Within r²SCAN, cubic VN is found to have a spin moment of vanadium of 1.08 Bohr magnetons.
karelianite (V2O3) was studied in r2SCANh, where its spin moment of vanadium equals 1.45 Bohr magnetons. Experiment gives it an ordered moment of 1.2 μB (for V).
tetragonal VMoO5 in P4/n, #85 was studied in PBE0, where its spin moment of vanadium equals 0.66 Bohr magnetons. In the lab, VMoO5 (P4/n) shows an ordered moment of 0.41 μB (for V, 2 K, neutron powder diffraction).
Magnéli phase V5O9 was studied in GGA-PBE, where its spin moment of vanadium equals 1.24 Bohr magnetons.